Calculated properties

At the PET-OMAD-S+D3(BJ) (machine-learned potential) level, InTe (P6_3/mmc, No. 194) shows an E_form of -0.20 eV per atom. In the lab, InTe (I4/mcm) shows a formation enthalpy of -0.369 eV/atom (298.15 K, direct synthesis in a calorimetric bomb).
At the PBE+D3(BJ) level, SbVS4 (P6_3/mmc, No. 194) (opposite spins on successive (0001) layers) shows a cell volume per atom of 19.4 Å³ per atom.